According to GGA-PBEsol, B2 RuTa [Pm-3m] has a volume of 15 Å³ per atom. As measured, it has a volume of 16.19 Å³/atom (diffraction).

At the GGA-PBEsol level, GeBi2SeTe3 [Imm2] (at 3 GPa) shows a volume of 29 Å³ per atom.

According to GGA-PBE, Cs3As5O9 [P31m] has a volume of 24 Å³ per atom. When it is measured, the volume is 21.95 Å³/atom (diffraction).

At the SevenNet-l3i5 (machine-learned potential) level, rhombohedral FeBiO3 (+1.5% (0001) biaxial strain) shows a volume of 13 Å³ per atom. Measurements on unstrained FeBiO3 (R3c) find a volume of 12.48 Å³/atom (diffraction).